{"formula": "PbPdRb", "sg": "P2_1/m", "xc": "PBEsol", "enthalpy of formation [eV per atom]": -0.23}
{"formula": "AlSiS4", "sg": "I-4", "xc": "r2SCAN", "enthalpy of formation [eV per atom]": -0.70}
{"formula": "InBiNa4O6", "sg": "C2", "xc": "HSE06", "enthalpy of formation [eV per atom]": -1.48}
{"formula": "PbMgF4", "sg": "Cmc21", "xc": "r2SCAN+rVV10", "enthalpy of formation [eV per atom]": -3.22}
{"formula": "PtCaGe", "sg": "P2_13", "xc": "r2SCAN", "mean atomic volume [A^3/atom]": 22.4, "measured": "PtCaGe (Pnma): volume 19.59 Å³/atom (diffraction)"}
{"formula": "ZrCoC2", "sg": "Amm2", "xc": "r2SCAN", "theoretical density [g cm⁻³]": 6.80, "atomization energy per atom [eV per atom]": 6.70, "electronic density of states at the Fermi level N(EF) [per eV per atom]": 0.633}
{"formula": "La2CaO3Te", "sg": "C2/m", "xc": "HSE06", "HSE06 band gap [eV]": 2.92}
{"formula": "RhBa3N3", "sg": "P6_3/m", "xc": "r2SCAN+rVV10", "enthalpy of formation [eV per atom]": -0.60}
{"formula": "PaLiF6", "sg": "Fm-3m", "case": "gap: own, wavelength: 589, thickness: 500", "xc": "r2SCAN with independent particles and r2SCAN's gap", "independent-particle electronic dielectric constant": 2.23}
{"formula": "SrRa2I6", "sg": "Immm", "xc": "DD-r2SCANH with spin-orbit coupling", "energy by which the lowest direct gap exceeds the band gap with the DD-r2SCANH functional [eV]": 0.00}
{"formula": "PtNa3H4", "sg": "Pmmm", "xc": "PBEsol", "net magnetization [μ_B/atom]": 0.00}
{"formula": "AgLuTe2", "sg": "P3m1", "case": "temperature: 300, bands: hse06, carriers: electrons, doping: 19", "xc": "r2SCAN's bands fitted to HSE06's (with spin-orbit coupling)", "bandgap of the input band structure (HSE06 with SOC) [eV]": 1.46}
{"formula": "Ru2Nb", "sg": "Immm", "xc": "PBE", "net magnetization [μ_B/atom]": 0.00}
{"formula": "LiCsTeO3", "sg": "R3m", "xc": "r2SCAN+rVV10", "theoretical density [g cm⁻³]": 4.12, "energy above the lowest-energy combination of other phases [meV atom⁻¹]": 58, "atomization energy per atom [eV per atom]": 3.92}
{"formula": "TaRbB2O6", "sg": "Pmn2_1", "xc": "r2SCAN", "electronic dielectric constant": 3.09, "minimum optical phonon frequency at q = 0 [cm⁻¹]": -9, "highest phonon frequency at Γ with the non-analytical term correction [cm⁻¹]": 1539, "ε_ionic": 8.6}
{"formula": "PaP2S6", "sg": "R-3", "xc": "LDA", "TDDFT absorption depth at 30.4 nm [nm]": 71.5, "TDDFT absorption depth at 58.4 nm [nm]": 14.3, "TDDFT reflectance at 30.4 nm [%]": 0.41, "TDDFT reflectance at 58.4 nm [%]": 8.1, "1/e absorption depth at 30.4 nm normalised to that at 58.4 nm": 5.0}
{"formula": "Cd8Au5O2", "sg": "I4/mmm", "xc": "r2SCAN", "net magnetization [μ_B/atom]": 0.00}
{"formula": "RuBr2F", "sg": "Immm", "xc": "r2SCAN+rVV10", "remark": "the magnetic order is undecided", "largest atom-resolved magnetic moment [Bohr magnetons]": 0.60, "net magnetization [T]": 0.13, "absolute spin polarisation at the Fermi level [%]": 100, "ferromagnetic stabilization energy relative to the lowest competing magnetic order [meV per magnetic atom]": 1}
{"formula": "Tl2I4O3", "sg": "Cm", "xc": "r2SCAN+rVV10", "enthalpy of formation [eV per atom]": -0.46}
{"formula": "NH3F8", "sg": "R3m", "xc": "BSE on r2SCAN", "N K-edge linear dichroism [Mb]": 10.301, "redshift of the first nitrogen K-edge peak from the conduction band onset by the Bethe-Salpeter equation [eV]": 8.2}
{"formula": "PrRh2Si2", "sg": "I4/mmm", "case": "(001) surface, another cut", "xc": "r2SCAN", "surface energy per unit area [J m⁻²]": 1.54}
{"formula": "AcHO", "sg": "F-43m", "xc": "r2SCAN+D4", "theoretical density [g cm⁻³]": 8.00, "energy above the lowest-energy combination of other phases [meV atom⁻¹]": 10}
{"formula": "pyrite-type platinum diantimonide", "sg": "Pa-3", "xc": "r2SCAN", "theoretical density [g cm⁻³]": 10.59, "energy above the lowest-energy combination of other phases [meV atom⁻¹]": -183, "atomization energy per atom [eV per atom]": 4.12, "electronic density of states at the Fermi level N(EF) [per eV per atom]": 0.05, "measured": "density 10.964 g/cm³ (300 K)"}
{"formula": "Re2LiCsO8", "sg": "P-3", "xc": "r2SCAN+rVV10", "theoretical density [g cm⁻³]": 5.15, "atomization energy per atom [eV per atom]": 5.45}
{"formula": "antimony(III) sulfide", "sg": "P2_1/m", "xc": "r2SCAN, of the electrons alone, at long wavelengths", "optical birefringence": 0.858, "refractive index (RI)": 3.336, "measured": "Sb2S3 (amorphous): refractive index 3.148 (at 633 nm, ellipsometry); Sb2S3 (stibnite, Pnma): size of the birefringence 0.22 (single crystal, at 656 nm, difference of two measured principal indices)"}
{"formula": "HfLi4Te2I4", "sg": "P2/m", "xc": "r2SCAN", "mean atomic volume [A^3/atom]": 29.1}
{"formula": "Ac2La4O6Te3", "sg": "I4/mmm", "xc": "r2SCAN", "theoretical density [g cm⁻³]": 7.10, "energy above the lowest-energy combination of other phases [meV atom⁻¹]": 4, "atomization energy per atom [eV per atom]": 6.40}
{"formula": "alpha-B2O3", "sg": "P3121", "xc": "HSE06", "static relative permittivity": 4.5, "measured": "B2O3 (amorphous): static permittivity 3.2 (trace sodium oxide impurity)"}
{"formula": "HgCaBr4", "sg": "C2/m", "xc": "HSE06", "theoretical band gap Eg [eV]": 2.85}
{"formula": "PaO2Br", "sg": "Cmcm", "xc": "r2SCAN+rVV10", "net magnetization [μ_B/atom]": 0.00}
{"formula": "SnSr2GeO6", "sg": "I4/m", "xc": "HSE06", "net magnetization [μ_B/atom]": 0.00}
{"formula": "mercurous perrhenate", "sg": "P-1", "xc": "G0W0 from r2SCAN (with r2SCAN's spin-orbit coupling added)", "theoretical direct QP gap (G₀W₀+SOC) [eV]": 4.32, "lowest direct bandgap relative to the fundamental bandgap (one-shot GW with spin-orbit interaction) [eV]": 0.11}